PET-OMat-S (machine-learned potential) run on Hf3VO8 (space group C2/m) finished: mean atomic volume = 12.1 Å³/atom
DFT-PBE run on niobium diarsenide (NbAs2) (space group C2/m, No. 12) finished: mean atomic volume = 18.3 Å³/atom; vs expt.: volume = 18.01 Å³/atom (295 K, diffraction)
PET-OMat-S (machine-learned potential) run on ordered CdS0.8Se0.2 (space group R3m, No. 160) finished: mean atomic volume = 26.9 Å³/atom
SevenNet-0 (machine-learned potential) run on Li2AgAuO2 (space group Fmmm, No. 69) finished: mean atomic volume = 13.8 Å³/atom
DFT-PBEsol run on ordered Ge0.25Si0.75 (space group R3m, No. 160) finished: mean atomic volume = 20.6 Å³/atom
PW91 run on zinc-blende SiGe (space group F-43m) finished: mean atomic volume = 21.9 Å³/atom
DFT-r2SCAN run on magnesium oxide (MgO) finished: mean atomic volume = 9.3 Å³/atom; vs expt.: volume = 9.34 Å³/atom (296 K, diffraction)
DFT-r2SCAN run on GeCSi4 (space group P-1, No. 2) finished: mean atomic volume = 16.8 Å³/atom
SevenNet-0 (machine-learned potential) run on La2BC3 (space group Amm2) finished: mean atomic volume = 17.5 Å³/atom
PET-OMat-S (machine-learned potential) run on SnPbGe2Si20 (space group P1, No. 1) finished: mean atomic volume = 21.9 Å³/atom
PET-OMat-S (machine-learned potential) run on rhombohedral Sb (space group R-3m) finished: mean atomic volume = 32.0 Å³/atom; vs expt.: volume = 29.96 Å³/atom (4 K, diffraction)
PET-OMAD-S (machine-learned potential) run on B27-titanium monoboride finished: mean atomic volume = 10.4 Å³/atom; vs expt.: volume = 10.67 Å³/atom (diffraction)